Simulation summary

Within rev-vdW-DF2, Mo4S2Te3Se3 in Pm (remark: doubtful: it includes the strain energy of another functional's geometry) is found to have an E_form of -0.6 eV per atom. rhombohedral Ag2LaZn in R-3m, No. 166 was studied in optB88-vdW (remark: doubtful: it includes the strain energy of another functional's geometry), where its E_form equals -0.2 eV per atom. Within PBEsol+D3, orthorhombic ordered Li4OBr1.5Cl0.5 in Amm2, No. 38 is found to have an E_form of -2.0 eV per atom. orthorhombic O2Sn2TiV5 in Amm2, No. 38 was studied in r²SCAN, where its E_form equals -0.9 eV per atom. Within PBEsol, Sr3Al2SnGe in Imm2 is found to have an E_form of -0.5 eV per atom. Within LDA, orthorhombic Ag5Ni3 in Cmmm, No. 65 (remark: doubtful: it includes the strain energy of another functional's geometry) is found to have an E_form of 0.3 eV per atom. Within PET-MAD-S 1.6 (machine-learned potential), Hf2ZnC in R-3m is found to have an E_form of -0.7 eV per atom. Within r²SCAN, orthorhombic AgPS in Pnma, No. 62 is found to have an E_form of -0.2 eV per atom. Within PET-OMAD-S (machine-learned potential), hexagonal AlPt3Y2 in P6_3/mmc, No. 194 is found to have an E_form of -1.2 eV per atom. orthorhombic ordered ZrRhIn0.25Ga0.75 in Imm2, No. 44 was studied in PET-MAD-S 1.6 (machine-learned potential), where its E_form equals -0.7 eV per atom. Rh2AgGa2 in P4/mbm was studied in r2SCAN+D3(BJ)-ATM, where its E_form equals -0.5 eV per atom. monoclinic MoS10Ta2W2 in Cm, No. 8 was studied in r2SCAN+SOC (remark: doubtful: it includes the strain energy of another functional's geometry), where its E_form equals -1.0 eV per atom. monoclinic CK2N2 in C2/m, No. 12 was studied in PBEsol+D3(BJ) (remark: doubtful: it includes the strain energy of another functional's geometry), where its E_form equals -0.6 eV per atom. orthorhombic Ge5PbSe5SnTe2 in Imm2, No. 44 was studied in SCAN+rVV10 (remark: doubtful: it includes the strain energy of another functional's geometry), where its E_form equals -0.2 eV per atom. hexagonal AlFe3 in P6_3/mmc, No. 194 was studied in r²SCAN, where its E_form equals -0.1 eV per atom. As measured, AlFe3 (Fm-3m) has a formation enthalpy of -78 kJ/mol, or -0.202 eV/atom (assessed experimental data). Within SevenNet-0 (machine-learned potential), tetragonal Pd9Sc2Te in P4/mmm, No. 123 is found to have an E_form of -0.7 eV per atom.